DFT results

compound  symmetry  system  lab value  theory  remark  result
CdGeAsP  I2_12_12_1, orthorhombic  -  -  r2SCAN  -  atomic volume 23.8 A^3/atom
BaCu2GeS3Se  P1  +2% biaxial strain in the (100) plane, other dimensions held  -  r2SCAN0  -  computed bandgap 2.93 eV
TiZnGe  P-6m2, hexagonal  -  -  HSE06  doubtful: it relaxed to a cell whose proportions differ from the given one's by over 8%  computed bandgap 0.00 eV
TiMoN  Imma, orthorhombic  -  -  SevenNet-l3i5 (machine-learned potential)  doubtful: it relaxed to a cell whose proportions differ from the given one's by over 8%; without LO-TO splitting  highest Γ-point phonon frequency 605 cm-1
magnesium zirconate (MgZrO3)  R-3c, rhombohedral  -  -  LDA  doubtful: it includes the strain energy of another functional's geometry  formation energy from the elements -3.38 eV/atom
TiW2O8  P-3m1, trigonal  on the lattice of HfW2O8  -  PET-OMat-S+D3(BJ) (machine-learned potential)  without LO-TO splitting  highest Γ-point phonon frequency 960 cm-1
α-zinc diphosphide  -  -2.25% uniaxial strain along [001]  -  PBEsol  -  strain-induced change in total energy 3.140 meV per atom; σ (uniaxial, tension positive) -2.278 GPa
TaFeRu2  P4/mmm, tetragonal  -  -  LDA  -  magnetic moment per atom 0.37 Bohr magnetons per atom
SnHfO3  R3c, rhombohedral  on the lattice of ZnHfO3  -  r2SCAN  -  frequency of the highest optical mode at Γ in the computed cell 994.5 cm-1
CsCaAt3  P6_3/mmc, hexagonal  -  -  AM05+SOC  -  atomic volume 51.4 A^3/atom
WMoRu2  P4/mmm, tetragonal  -  -  r2SCAN  -  formation energy from the elements 0.08 eV/atom
BaAg2Pb2  I4/mmm, tetragonal  -  -  PBEsol  without LO-TO splitting  highest Γ-point phonon frequency 129 cm-1
NaRuPb2O6  R3, rhombohedral  -  -  r2SCAN  -  atomic volume 13.5 A^3/atom
Au3Pd2In  P-6m2, hexagonal  on the lattice of Au3Ag2In  -  r2SCAN  -  DOS within ~0.2 eV of EF 0.411 states/eV per atom
delafossite PdCoO2  R-3m  -1.6% biaxial strain in the (10-10) plane  unstrained PdCoO2 (delafossite, R-3m): band gap = 0 eV (metallic, no gap)  HSE06  -  computed bandgap 0.00 eV
BaAg2GeSSe3  P1, triclinic  +1% uniaxial strain along [100]  -  HSE06  without LO-TO splitting  highest Γ-point phonon frequency 376 cm-1
Ba2Sr2Li3AgAs4  Imm2, orthorhombic  -  -  PBEsol  doubtful  mean clamped-ion dielectric constant 10.43; directionally averaged long-wavelength refractive index 3.229
NbO  Pm-3m  at 5 GPa  -  r2SCAN  -  DOS within ~0.2 eV of EF 0.334 states/eV per atom; polarization-averaged intraband plasma energy 5.462 eV; direction-averaged resistivity scaling figure of merit (ρ0λ) 11.05 10⁻¹⁶ Ω m²
CdGa2O4  Imma  -  CdGa2O4 (Fd-3m): formation enthalpy = -1355 kJ/mol (298 K)  PBEsol  -  formation energy from the elements -1.60 eV/atom
Cs2MoOF5  I4mm, tetragonal  -  -  LDA  -  lowest optical phonon frequency at Γ (imaginary shown as negative) 72.76 cm-1
CoZn5  R32, rhombohedral  -  -  r2SCAN+rVV10  -  atomic volume 12.7 A^3/atom
FrLiS  Cmcm  -  -  r2SCAN+rVV10  -  directionally averaged hole effective mass (harmonic mean) 1.278 mₑ
Li3InAl2Se6  I-4, tetragonal  -  -  PBEsol  without LO-TO splitting  highest Γ-point phonon frequency 395 cm-1
ScAl3N4  Amm2, orthorhombic  at 4 GPa  -  r2SCAN  -  atomic volume 11.2 A^3/atom